Pb5SnTe6 [P-3m1, no. 164] by DD-r²SCANH => theoretical band-gap energy 1.00 eV
Ga3AlAs3Sb [R3m, no. 160] by r²SCANh => theoretical direct band gap 0.788 eV
Al3Zr [P4/mmm, no. 123], on the lattice of Mg3Zr by r2SCAN => in-plane ρ0 × λ (⊥ c) 12.51 10⁻¹⁶ Ω m², ρλ along the c-axis 9.863 10⁻¹⁶ Ω m²
MgMoO4 [P21/c] by r2SCAN => electron band mass 3.40 m_0
YScAlN3 [P3m1, no. 156] by PBEsol => atomic volume 11.2 Å3/atom
BeZn5S4Se2 [P3m1, no. 156] by r²SCAN+rVV10 (remark: doubtful: it includes the strain energy of another functional's geometry) => enthalpy of formation -0.96 eV/atom
Fr2MnI2Cl4 [I4/mmm, no. 139], +1% biaxial strain in the (001) plane by HSE06 => total magnetic moment per atom 0.33 μB per atom
CsTlIn2Cl4 [P2/m, no. 10] by r2SCAN => atomic volume 35.3 Å3/atom
ordered Ta0.5Nb0.5N [P-6, no. 174], on the lattice of TaWN2 by r2SCAN => theoretical band-gap energy 0.00 eV
CsIrS2 [P6_3/mmc, no. 194] by PBEsol (remark: without LO-TO splitting) => maximum zone-center phonon frequency (no LO-TO splitting) 338 cm⁻¹
CdGaAsS [R3m, no. 160] by WC => mh* (harmonic average over directions) 0.079 m_0
CuF3 [P6_322, no. 182] by GAM => frequency of the lowest Γ-point optical mode (negative values denote imaginary frequencies) 149.6 cm⁻¹
HfSnSe2Te2 [P-3m1, no. 164] by optB88-vdW => atomic volume 29.6 Å3/atom
Li2InGaS4 [I-4, no. 82], at 8 GPa by r2SCAN (remark: without LO-TO splitting) => maximum zone-center phonon frequency (no LO-TO splitting) 523 cm⁻¹
La2Ni2AsSb [Amm2, no. 38] by HSE06 => density of states N(E) averaged over approximately EF ± 0.4 eV 0.348 states/eV per atom
Cs2KNaOI2 [Immm, no. 71], -2.4% biaxial strain in the (001) plane by PBEsol => frequency of the lowest Γ-point optical mode (negative values denote imaginary frequencies) 25.31 cm⁻¹, average electronic part of the relative permittivity 3.359, static refractive index n(0) averaged over directions 1.833
CsTlCu2Br3Cl [P1] by PBEsol => electron band mass 0.66 m_0
TaF4 [I4/mmm, no. 139], -3% biaxial strain in the (001) plane, other dimensions held by r²SCAN+D3(BJ) (remark: without LO-TO splitting) => maximum zone-center phonon frequency (no LO-TO splitting) 644 cm⁻¹
Ca4As2ClI [R-3m] by HSE06 => enthalpy of formation -1.69 eV/atom
AgAl [Pmma, no. 51] by r2SCAN => atomic volume 16.3 Å3/atom [observed: AgAl (R-3m): volume 17.18 Å³/atom (diffraction)]
RbKMgCl4 [I4mm] by optB88-vdW => electron band mass 0.40 m_0
SnPtS2TeSe [C2/m, no. 12], +2.4% uniaxial strain along [010] by r²SCAN+D3(BJ) => atomic volume 24.2 Å3/atom
PbCd3Te4 [Cm, no. 8] by r²SCAN+rVV10 => mh* (harmonic average over directions) 0.543 m_0
Na2ZnO2 [Ibam, no. 72] by PBEsol => atomic volume 13.2 Å3/atom